Q: What does DFT (PBEsol) give for In2Ge2ScGaSe6 (#5)?
A: The softest optical mode frequency at q = 0 (negative if unstable) is -46.01 cm-1.

Task: estimate the DFT (r2SCAN) result for Cu4SrP2 (#166) (in the unit cell of BaCu4P2).
Answer: softest optical mode frequency at q = 0 (negative if unstable) 46.61 cm-1

Task: estimate the DFT (r2SCAN) result for NbYMg2O6 (#146) (in the unit cell of Mg2ScNbO6).
Answer: softest optical mode frequency at q = 0 (negative if unstable) 180.8 cm-1, orientationally averaged electronic relative permittivity ε_r,∞ 4.051, isotropically averaged refractive index n(λ → ∞) 2.013 and birefringence (n_e − n_o) -0.049

Q: What does DFT (r2SCAN) give for Zn2Lu2AsSbO2 (#99)?
A: The softest optical mode frequency at q = 0 (negative if unstable) is 38.27 cm-1, the average lattice thermal conductivity at 300 K is 3.007 W/m·K, the lattice thermal conductivity κ_⊥ (normal to c) at 300 K is 3.801 W/m·K and the lattice thermal conductivity (κ_xx + κ_yy + κ_zz)/3 at 300 K with one isotope per element is 3.017 W/m·K.

Q: What does DFT (r2SCAN) give for L12 Ir3Sc (#221)?
A: The softest optical mode frequency at q = 0 (negative if unstable) is 122.5 cm-1.

Q: What does EAM (force field) give for D022 TaNi3 (I4/mmm) (-3.6% biaxial strain in the (001) plane)?
A: The softest optical mode frequency at q = 0 (negative if unstable) is 118.6 cm-1.

Q: What does hybrid DFT (HSE06) give for Mg5HgS3Se3 (#156)?
A: The softest optical mode frequency at q = 0 (negative if unstable) is 25.00 cm-1.

Task: estimate the DFT (PBEsol) result for ordered In1.5Al0.5Se3 (#146) (under biaxial strain of +1.5% in the (0001) plane).
Answer: softest optical mode frequency at q = 0 (negative if unstable) 51.87 cm-1

Task: estimate the DFT (r2SCAN) result for GaInBSb3 (#9).
Answer: softest optical mode frequency at q = 0 (negative if unstable) 49.51 cm-1

Q: What does DFT (r2SCAN) give for CdCsP (#129)?
A: The softest optical mode frequency at q = 0 (negative if unstable) is 57.39 cm-1.

Task: estimate the DFT (r2SCAN) result for Zn2Au2YMg (#164).
Answer: softest optical mode frequency at q = 0 (negative if unstable) 63.15 cm-1

Q: What does DFT (r2SCAN) give for Heusler AlRu2Nb (uniaxial ε_[001] = +1.6%, ε_⊥ = 0)?
A: The softest optical mode frequency at q = 0 (negative if unstable) is 195.1 cm-1.

Task: estimate the rVV10 result for CaAgSeI (R-3m) (on the lattice of CaAgTeI).
Answer: softest optical mode frequency at q = 0 (negative if unstable) 19.69 cm-1

Q: What does DFT (PBEsol) give for TiMgO3 (#155)?
A: The softest optical mode frequency at q = 0 (negative if unstable) is -182.9 cm-1, the orientationally averaged electronic relative permittivity ε_r,∞ is 6.290, the isotropically averaged refractive index n(λ → ∞) is 2.508 and the birefringence (n_e − n_o) is 0.171.
In experiments on TiMgO3 (geikielite (hexagonal), R-3), the refractive index is 2.19 (mean index).

Q: What does DFT (PBEsol) give for 3R-AlCuO2 (under biaxial strain of +2% in the (10-10) plane)?
A: The softest optical mode frequency at q = 0 (negative if unstable) is 153.4 cm-1, the orientationally averaged electronic relative permittivity ε_r,∞ is 5.665 and the isotropically averaged refractive index n(λ → ∞) is 2.380.
Measurements on unstrained AlCuO2 (R-3m) find an electronic permittivity of 3.6 (single crystal, along c, refractive index from interference fringes).

Q: What does DFT (r2SCAN) give for ordered GaP0.25Sb0.75 (#156)?
A: The softest optical mode frequency at q = 0 (negative if unstable) is 39.92 cm-1.